Calculated properties

* Cu2SnS3 (Cc): MACE-MPA-0 (machine-learned potential) volume 20 Å³/atom; vs experiment: volume = 20.06 Å³/atom (293 K, diffraction)